{"compound": "Al5PAs4 (11-20)", "space_group": "R3m, #160", "system": "film 6.0 angstroms in thickness", "method": "HSE06", "computed bandgap [eV]": 0.96}
{"compound": "orthorhombic GeS", "space_group": "Pnma", "system": "sheet, 2 layers", "method": "HSE06@PBE", "computed bandgap [eV]": 2.27, "experiment": "GeS (Pnma): band gap = 1.6 eV (nanostructure, 60 layers, absorption edge)"}
{"compound": "rosiaite (PbSb2O6)", "method": "HSE06", "computed bandgap [eV]": 3.23, "experiment": "optical gap = 3.54 eV (taking the edge as indirect, at an unstated temperature, by diffuse reflectance, on a powder)"}
{"compound": "LaAgSb2 (100)", "space_group": "P4/nmm, #129", "system": "film 6.6 angstroms in thickness", "method": "PBEsol", "computed bandgap [eV]": 0.00, "experiment": "bulk LaAgSb2 (P4/nmm): band gap = 0 eV (a metal, no gap)"}
{"compound": "rock-salt BaO (110)", "system": "film 7.9 angstroms in thickness", "method": "PBEsol", "computed bandgap [eV]": 1.72, "experiment": "bulk BaO (Fm-3m): band gap = 3.95 eV"}
{"compound": "zinc-blende GaN", "space_group": "F-43m", "system": "(110) surface, 7.9 Å film", "method": "PBE0@PBE", "computed bandgap [eV]": 3.58, "experiment": "bulk GaN (cubic, F-43m): band gap = 3.3 eV"}
{"compound": "Mo2SeS3", "space_group": "Cm, #8", "system": "ultrathin sheet, 1L", "method": "PBE", "computed bandgap [eV]": 1.68, "experiment": "Mo2SeS3 (alloy, P63/mmc): optical gap = 1.79 eV (1 layer, photoluminescence)"}
{"compound": "Al3PAsSb", "space_group": "Cm", "system": "(010) surface, 6.1 Å film", "method": "HSE06@PBE", "computed bandgap [eV]": 0.76}